Calculated properties

| crystal | symmetry | case | lab value | method | remark | result |
|---|---|---|---|---|---|---|
| ordered AlAs₀.₅Sb₀.₅ | R3m, #160 | +1% biaxial strain in the (11-20) plane | - | DFT (PBE) | - | volume 27 Å³ per atom |
| Gd2O2Se | P-3m1 | -0.75% uniaxial strain along [0001] | - | SevenNet-l3i5+D3(BJ) (machine-learned potential) | without LO-TO splitting | highest zone-center phonon frequency 414 cm⁻¹ |
| Pt2LiAg3H4 | C2 | - | - | DFT (PBE) | - | density of states within about 0.2 eV of the Fermi level 0.120 states/eV per atom |
| Zr₃N₂O₃ | Cmc2₁, #36 | +2% biaxial strain in the (100) plane | - | DFT (PBEsol) | - | lattice constant a 3.882 Å; lattice constant b 10.91 Å; lattice constant c 10.94 Å; density 5.011 g/cm³; mean distance to the nearest neighbour 2.080 Å; shortest distance from O to its first shell of neighbours 2.066 Å |
| AgO | P4₂/mmc, #131 | +1.6% biaxial strain in the (001) plane | unstrained AgO (P21/c): band gap 1.1 eV (upper end of a quoted experimental range) | r2SCAN meta-GGA | - | calculated band gap 0.0 eV |
| YTe | P6̄m2, #187 | +2.25% biaxial strain in the (0001) plane | - | DFT (PBEsol) | - | lowest optical phonon at the zone centre (negative if imaginary) 156.2 cm⁻¹ |
| InAl2N3 | P3m1 | +3% uniaxial strain along [11-20] | - | DFT-LDA | doubtful: it includes the strain energy of another functional's geometry | energy relative to the unstrained cell 14.52 meV/atom |
| ordered InSb₀.₂₅P₀.₇₅ | P4̄3m, #215 | +1.6% biaxial strain in the (001) plane | - | DFT-LDA | - | lowest optical phonon at the zone centre (negative if imaginary) 54.23 cm⁻¹ |
| InNiIrMn | F4̄3m, #216 | - | - | DFT (PBEsol) | - | net magnetic moment 1.1 μB per atom |
| ordered Cd₀.₅Zn₀.₅S₀.₅Se₀.₅ | P3m1, #156 | - | - | r2SCAN meta-GGA | - | volume 24 Å³ per atom |
| pseudobrookite TiFe₂O₅ | - | +3% biaxial strain in the (100) plane, other dimensions held | - | DFT (PBEsol) | - | mean distance to the nearest neighbour 1.939 Å; shortest distance from Ti to its first shell of neighbours 1.904 Å; longest distance from Ti to its first shell of neighbours 2.124 Å |
| WP2 | Cmc21 | -0.5% biaxial strain in the (100) plane | unstrained WP2 (Cmc21): volume 14.64 Å³/atom (diffraction) | CHGNet 0.3.0 (machine-learned potential) | - | volume 15 Å³ per atom |
| ScLi | P4/mmm, #123 | - | - | DFT (PBEsol) | - | density 1.953 g/cm³; mean distance to the nearest neighbour 3.072 Å; lattice constant a 3.101 Å; lattice constant c 18.36 Å |
| Ga3AlAs3Bi | Amm2 | - | - | GFN1-xTB (tight binding) | without LO-TO splitting | highest zone-center phonon frequency 258 cm⁻¹ |
| hexagonal GaN | - | +3% biaxial strain in the (0001) plane, other dimensions held | unstrained GaN (hexagonal, P63mc): electronic permittivity 5.35 (298 K); unstrained GaN (wurtzite, P63mc): refractive index 2.5 (298 K, near band gap energy) | DFT (PBEsol) | - | lowest optical phonon at the zone centre (negative if imaginary) 139.1 cm⁻¹; mean electronic relative permittivity 6.238; long-wavelength refractive index (mean over directions) 2.498 |
| NbMoCN | Pm, #6 | - | - | r2SCAN+rVV10 | doubtful: it includes the strain energy of another functional's geometry | formation energy -0.6 eV per atom |
| HgSnSeTe | Pmm2, #25 | - | - | PBE+SOC | - | density of states within about 0.2 eV of the Fermi level 0.175 states/eV per atom; mean Fermi velocity 6.261 10⁵ m/s |
| Sc | Fm3̄m, #225 | - | volume 23.41 Å³/atom (diffraction) | DFT (PBEsol) | - | volume 24 Å³ per atom |
| Al₂InAsSb₂ | Cm, #8 | - | - | DFT (PBEsol) | - | mean distance from the In site to its 4 nearest neighbours 2.755 Å |
| TaLuO₄ | P2₁, #4 | - | - | HSE06@PBE | - | calculated smallest direct gap 5.322 eV |
| NiAgCuAl | F-43m | - | - | SevenNet-0 (machine-learned potential) | - | formation energy -0.2 eV per atom |
| rutile FeF₂ | P4₂/mnm, #136 | - | FeF2 (amorphous): saturation moment per atom 1.3 μB (film, approximate; saturated at high field, below 21 K, magnetization) | LDA+U | - | net magnetic moment 0.0 μB per atom |
| ZnPbK₂As₂ | P6̄m2, #187 | on the lattice of K2HgZnAs2 | - | DFT-LDA | doubtful | density of states within about 0.2 eV of the Fermi level 0.287 states/eV per atom |
| ordered GeS₀.₂₅Se₀.₇₅ | Pm, #6 | - | GeS0.25Se0.75 (alloy, Pnma): band gap 1.27 eV (nanostructure, diffuse reflectance) | rev-vdW-DF2 | - | calculated band gap 0.8 eV |